## B2 NiZn
PBE+rVV10L results
mean atomic volume: 12.0 A^3/atom
measured: volume 12.30 Å³/atom (diffraction)

## Ge2Si (P3m1, no. 156)
r2SCAN results
mean atomic volume: 21.8 A^3/atom

## NbZrGe2O8 (P-4m2, no. 115)
SevenNet-l3i5 (machine-learned potential) results
mean atomic volume: 11.1 A^3/atom

## TiSi (Cmmm, no. 65), pressurized to 2.5 GPa
PBE results
mean atomic volume: 14.4 A^3/atom

## MoSeTe (P-6m2, no. 187), (0001)-plane biaxial strain: -2.25%
SevenNet-0+D3(BJ) (machine-learned potential) results
mean atomic volume: 21.6 A^3/atom

## TiPt2NiSi4 (Pm), -2% uniaxial strain along [010]
PBE results
mean atomic volume: 14.7 A^3/atom

## Sn4SSe5Te2 (P3m1, no. 156), (0001)-plane biaxial strain: +2%
PBE+D3 results
mean atomic volume: 28.0 A^3/atom

## LaRu4P12 (Im-3, no. 204)
MACE-MPA-0 (machine-learned potential) results
mean atomic volume: 15.7 A^3/atom

## Zr2CN (P4/mmm, no. 123)
r2SCAN results
mean atomic volume: 12.6 A^3/atom

## wurtzite CdTe (P6_3mc, no. 186), (0001)-plane biaxial strain: -0.5%
Stillinger-Weber (force field) results
mean atomic volume: 33.8 A^3/atom
measured: unstrained CdTe (F-43m): volume 34.01 Å³/atom (diffraction)

## InN (P6_3/mmc, no. 194)
GFN1-xTB (tight binding) results
mean atomic volume: 15.2 A^3/atom
measured: InN (P63mc): volume 15.39 Å³/atom (diffraction)

## TaWMoP3 (Cm, no. 8)
PBE results
mean atomic volume: 15.0 A^3/atom

## Eu2STe (R-3m, no. 166)
PET-OMat-S (machine-learned potential) results
mean atomic volume: 29.9 A^3/atom

## CoTe2 (P-3m1, no. 164)
rev-vdW-DF2 results
mean atomic volume: 22.4 A^3/atom
measured: CoTe2 (Pnnm): volume 21.60 Å³/atom (diffraction)

## lonsdaleite (C) (P6_3/mmc, no. 194), (0001)-plane biaxial strain: -1%
PBEsol results
mean atomic volume: 5.5 A^3/atom
measured: unstrained C (P63/mmc): volume 5.66 Å³/atom (diffraction)

## Ge3Si3N8 (C2, no. 5)
MACE-MPA-0 (machine-learned potential) results
mean atomic volume: 10.7 A^3/atom

## CrFeAl2Ge2 (P-4m2), +3% biaxial strain in the (100) plane
PET-OMat-S (machine-learned potential) results
mean atomic volume: 15.6 A^3/atom

## SiGe (P3m1), +3% biaxial strain in the (0001) plane
LDA results
mean atomic volume: 21.6 A^3/atom

## HfVSi2 (Pmn2_1, no. 31)
LDA results
mean atomic volume: 14.5 A^3/atom

## PtGeSb2Te5 (P3m1, no. 156), (0001)-plane biaxial strain: -1.5%
rev-vdW-DF2 results
mean atomic volume: 27.9 A^3/atom

## Na2AgAl3O6 (C2/m, no. 12), C2/m ordered phase, 56% dissimilar pairs
r2SCAN+D3(BJ) results
mean atomic volume: 9.7 A^3/atom

## Ni2ZnSn6 (P4/mbm)
PBE results
mean atomic volume: 21.2 A^3/atom

## Mg2HfTiO6 (Fm-3m)
LDA results
mean atomic volume: 11.8 A^3/atom

## SiO2 (C2, no. 5)
LDA results
mean atomic volume: 17.0 A^3/atom
measured: SiO2 (P3221): volume 12.55 Å³/atom (diffraction)

## HgGeNAs (P3m1)
LDA results
mean atomic volume: 19.1 A^3/atom

## Cu6InSn (P4/mmm)
PET-OMAD-S (machine-learned potential) results
mean atomic volume: 13.7 A^3/atom

## ZrSSe (P21/m)
LDA results
mean atomic volume: 22.3 A^3/atom

## Ge2BiGaTe5 (P3m1, no. 156), P3m1 ordered phase, 40% dissimilar pairs
rev-vdW-DF2 results
mean atomic volume: 29.2 A^3/atom

## MnFeCo4Ni2 (P3m1, no. 156), (0001)-plane biaxial strain: +1%
PET-OMat-S (machine-learned potential) results
mean atomic volume: 11.1 A^3/atom

## AlIn5N6 (Cm, no. 8)
SevenNet-l3i5 (machine-learned potential) results
mean atomic volume: 15.1 A^3/atom

## AsGa2AlP4 (P-4m2, no. 115)
PET-OMAD-S (machine-learned potential) results
mean atomic volume: 21.2 A^3/atom

## Cs2AgAsCl6 (P4/mmm), at 6 GPa
PET-OMat-S (machine-learned potential) results
mean atomic volume: 25.3 A^3/atom